DFT results

Calculations on Cr2Sr3O6 (I4/mmm, no. 139) with rigid-ion Morse (force field) yield an elastic stiffness constant C44 of 41.98 GPa, a νH of 0.323, a polycrystalline longitudinal elastic wave velocity vl of 5.847 km/s, a vt (polycrystal) of 2.990 km/s and a Debye temperature (elastic) of 412.4 K.
With DFT-PBEsol, we obtain for CsLiSe (P4/nmm) an average volume per atom of 28.1 Å³ per atom.
With DFT-HSE06, we obtain for Hf2YN3 (P-3m1, no. 164) (+2% strain applied along the [0001] axis) a calculated Eg of 0.00 eV.
With DFT-PBEsol, we obtain for ordered Mg0.25Zn0.75O (I-42m, no. 121) (+1% strain applied along the [100] axis) an average volume per atom of 11.8 Å³ per atom.
Calculations on RhMgRbCl6 (P312, no. 149) with DFT-r2SCAN yield a static εr of 5.2.
With DFT-HSE06, we obtain for GaBa3O5 (I4/mcm, no. 140) an electronic DOS in a window of about ±0.4 eV centered on the Fermi energy of 0.734 states/eV per atom.
Calculations on ordered Mg0.25Hg0.25Zn0.5Te (P-4m2, no. 115) with PBEsol+D3 yield a conduction-band effective mass of 0.09 m_0.
With DFT-PBEsol, we obtain for BiIn2NaI6 (R3, no. 146) a static εr of 14.2.
Calculations on Ru2NbZr (Fm-3m, no. 225) with AM05 yield a heat of formation of -0.38 eV/atom.
With r²SCAN+D3(BJ), we obtain for Ca2MgPAs (Cmc21) a mean electronic dielectric constant ε∞ of 7.421 and an isotropically averaged refractive index n(λ → ∞) of 2.724.
With DD-PBE0, we obtain for Sr2STe (P4/mmm) a calculated Eg of 3.01 eV.
Calculations on Li2MgI4 (C2/m) with LC-ωPBE yield a calculated lowest direct band-gap energy E_dir of 9.189 eV, a GH of 8.31 GPa, a polycrystalline Young's modulus (Hill) of 21.15 GPa, a νH of 0.273, a polycrystalline longitudinal elastic wave velocity vl of 2.585 km/s and a vt (polycrystal) of 1.444 km/s.
Calculations on GaCd2AgTe4 (I-42m, no. 121) (+1% equibiaxial strain in (001), other strain components zero) with DFT-PBEsol (remark: without LO-TO splitting) yield a top zone-centre optical mode of 189 cm^-1.
With DFT-HSE06, we obtain for Bi2CaS4 (Cmcm, no. 63) a calculated Eg of 1.67 eV.
Calculations on Al2BPAs2 (P3m1, no. 156) (at 6 GPa) with LDA (VWN) yield a calculated lowest direct band-gap energy E_dir of 0.542 eV.
Calculations on InGa4P5 (Imm2) with GAM yield a conduction-band effective mass of 0.12 m_0.
With DFT-r2SCAN, we obtain for ordered CaAs0.25P2.75 (P1, no. 1) a hole effective mass (harmonic mean over directions) of 0.631 m_0.
With DFT (LDA), we obtain for rhombohedral graphite (C) (R-3m) (remark: doubtful: it relaxed to a cell whose proportions differ from the given one's by over 8%) a minimum optical phonon frequency ω_min at the Γ point (imaginary modes negative) of 821.1 cm^-1.
Calculations on Co4W3Nb2 (P-3m1, no. 164) with DFT-r2SCAN yield a total magnetic moment per atom of 0.90 μ_B/atom.
With DFT-HSE06, we obtain for cubic trisodium antimonide an average volume per atom of 25.9 Å³ per atom. Measurements on Na3Sb (P63/mmc) find a volume of 29.48 Å³/atom (diffraction).
Calculations on ordered Zr1.5Ti1.5Te2 (Amm2, no. 38) with r²SCAN+D3(BJ)-ATM yield an average volume per atom of 23.9 Å³ per atom.
Calculations on MgZrO3 (magnesium zirconium trioxide) (R3c, no. 161) with HSE06+BSE yield a lowest direct exciton binding energy of 0.854 eV, an excitation energy of the lowest-lying bright excitonic state of 5.670 eV and a BSE refractive index at 589 nm of 2.104.
Calculations on Ta2Te3Se (P-3m1) with HSE06+D3(BJ) yield a heat of formation of -0.53 eV/atom.
With DFT-PBEsol, we obtain for BiSnCu (F-43m, no. 216) (at 4.5 GPa) a minimum optical phonon frequency ω_min at the Γ point (imaginary modes negative) of 102.2 cm^-1.
With rVV10, we obtain for VCl2 (vanadous chloride) (C2/m, no. 12) ([010]–[001] shear strain: +1.5%) a calculated Eg of 1.38 eV.
Calculations on Au2KSbSe4 (I-42m, no. 121) (constrained to the KAg2SbSe4 lattice) with DFT-HSE06 yield an electronic DOS in a window of about ±0.2 eV centered on the Fermi energy of 0.053 states/eV per atom.
Calculations on Au5Hf (P-62m, no. 189) with HISS yield a calculated Eg of 0.00 eV.
Calculations on ZrOTe (P4/nmm, no. 129) with DFT-r2SCAN yield an elastic stiffness constant C33 of 26.41 GPa, an elastic stiffness constant C44 of 11.46 GPa and a νH of 0.226.
Calculations on hexagonal zinc metatitanate with r²SCAN+D3(BJ)-ATM yield a static εr of 23.8. As measured, it has a static permittivity of 19 (ilmenite, ceramic, microwave, 10 GHz).
Calculations on ordered Zr0.25Ti0.75N (Pmmm, no. 47) with DFT-PBEsol yield a heat of formation of -1.88 eV/atom.
Calculations on AlBN2 (Pmn2_1, no. 31) with revTPSS yield a calculated lowest direct band-gap energy E_dir of 4.531 eV.
Calculations on GeCu (P6_3/mmc, no. 194) with DFT-PBEsol yield an average volume per atom of 15.0 Å³ per atom.